First-principles data

zinc telluride (ZnTe) in R3m, no. 160 by M05 => calculated Eg 2.97 eV; vs measured: ZnTe (sphalerite, F-43m): band gap 2.25 eV (at Γ)
C12O12Ru4S4 in I-43m, no. 217 by HSE06 => calculated Eg 3.51 eV
Cu2InGaTe4 in Amm2, no. 38 by PBEsol+D3(BJ) => calculated Eg 0.00 eV; vs measured: Cu2InGaTe4 (alloy, I-42d): band gap 1.27 eV (film, optical absorption)
N in C2221, at 2 GPa by rev-vdW-DF2 => calculated Eg 6.53 eV; vs measured: N2 (Pa-3): optical gap 8.5 eV (film, 6 K, VUV absorption)
InB3N4 in Amm2, no. 38 by B1WC => calculated Eg 1.89 eV
MnCuCoAl in F-43m, no. 216 by LDA+SOC => calculated Eg 0.00 eV
germanium antimonide (GeSb) in R3m, no. 160, lattice fixed to that of SiSb by HSE06 => calculated Eg 0.00 eV
BaNiS2O8 in R-3, no. 148 by r2SCAN => calculated Eg 3.29 eV
In2HfBr2I4 in C2/m, -1.5% biaxial strain in the (100) plane by PBEsol => calculated Eg 1.68 eV
Na2Cd2PSb in R3m by N12-SX => calculated Eg 0.20 eV
WNI, sheet by HSE06 => calculated Eg 0.00 eV
Ca2Rh3Pt in R-3m, no. 166, under an applied pressure of 2.5 GPa by PBEsol+SOC => calculated Eg 0.00 eV
CsNa2NbSe4 in I-42m by HSE06 => calculated Eg 2.60 eV
Cu2TiTe3 in P21/m, no. 11, lattice fixed to that of Cu2ZrTe3 by LDA (remark: doubtful: the gap is so narrow that the bands may be crossed or inverted) => calculated Eg 0.05 eV
GeSn11 in P31m by SCAN => calculated Eg 0.00 eV
V8FeCoZn2 in I4/mmm, no. 139 by PBEsol => calculated Eg 0.00 eV